DFT results

1. orthorhombic BiZnI (space group Cmcm, no. 63), under uniaxial strain of +1.6% in the [001] direction: r2SCAN+D3(BJ) lattice constant a 4.787 Å, lattice constant b 20.61 Å, lattice constant c 4.362 Å, density 6.191 g/cm³, mean distance to the nearest neighbour 2.689 Å, shortest distance from Zn to its first shell of neighbours 2.687 Å
2. cubic ZnIrTiMg (space group F-43m, no. 216): DFT (r2SCAN) lattice constant a 6.228 Å, density 9.068 g/cm³, mean distance to the nearest neighbour 2.697 Å
3. kesterite Cu2ZnGeS4 (space group I-4): DFT (r2SCAN) lattice constant a 5.307 Å, lattice constant c 10.53 Å, density 4.406 g/cm³, mean distance to the nearest neighbour 2.274 Å, mean distance from Cu to its 4 nearest neighbours 2.292 Å; vs lab value: a = 5.342, c = 10.51 Å (X-ray diffraction); Cu2ZnGeS4 (orthorhombic, Pmn21): density = 4.35 g/cm³
4. CrB (space group Cmcm): DFT (r2SCAN) lattice constant a 2.904 Å, lattice constant b 7.794 Å, lattice constant c 2.901 Å, density 6.352 g/cm³, mean distance to the nearest neighbour 1.958 Å, shortest distance from Cr to its first shell of neighbours 2.146 Å; vs lab value: a = 2.967, b = 7.868, c = 2.931 Å (Guinier-Hägg X-ray diffraction, on the paper's own axes), density = 6.11 g/cm³ (orthorhombic, X-ray density)